We ran DFT (r2SCAN) on the (100) surface of monoclinic Zr₅C₂N₃ (C2/m) (d_slab = 14.6 Å) and found that its work function is 2.44 eV.
We ran DFT-PBE on the (101̄0) surface of trigonal PtSeTe (P3̄m1) (d_slab = 10.2 Å) and found that its work function is 4.90 eV.
We ran PW91 on the (110) surface of tetragonal Mn₂NiAg (P4/mmm) (d_slab = 8.1 Å) and found that its work function is 4.03 eV.
When the (100) surface of NaAlGe (P4/nmm) (10.4 Å film) is calculated with DFT-PBE, the work function is 3.48 eV.
We ran DFT (r2SCAN) on the (001) surface of C49-TiSi₂ (d_slab = 3.6 Å) and found that its work function is 4.39 eV. Experiment gives TiSi2 (Fddd) a work function of 4.53 eV (photoemission in ultrahigh vacuum).
When the (112̄0) surface of hexagonal CdZn (P6̄m2) (d_slab = 8.7 Å) is calculated with revPBE, the work function is 3.49 eV.
We ran DFT-PBEsol on Bi incorporated on the Se sublattice (next to 3 Ge) in a sheet of GeSb₂Se₄ (site fraction 1/16) (remark: doubtful) and found that its work function is 4.84 eV.
We ran DFT-PBEsol on the (112̄0) surface of 6R-CaSi₂ (R3̄m) (d_slab = 5.8 Å) and found that its work function is 3.66 eV.
We ran SCAN on the (001) surface of osbornite (TiN) (d_slab = 12.7 Å) and found that its work function is 2.85 eV. In the lab, TiN (Fm-3m) shows a work function of 4.7 eV.
When the (001) surface of monoclinic Zr₂Ti₃N₅ (C2/m) (d_slab = 19.5 Å) is calculated with DFT-PBE, the work function is 2.12 eV.
When the (100) surface of Y2AlSi2 (Immm) (4.1 Å film) is calculated with DFT-PBE, the work function is 3.54 eV.
When the (100) surface of tetragonal ThCu₂Si₂ (P4/nmm) (d_slab = 6.1 Å) is calculated with DFT-PBEsol, the work function is 4.10 eV.
When a sheet of TiSnSSe3 (Pm) (2 layers) is calculated with rev-vdW-DF2 (remark: doubtful), the work function is 5.91 eV.
We ran DFT-PBEsol on the (001) surface of monoclinic TiMoSi₄ (P2/c) (d_slab = 8.9 Å) and found that its work function is 4.81 eV.
When a two-dimensional structure of HfTeS is calculated with DFT-PBEsol, the work function is 4.98 eV.
When the (110) surface of L10 NiCu (P4/mmm) (d_slab = 10.6 Å) is calculated with BLYP, the work function is 4.37 eV.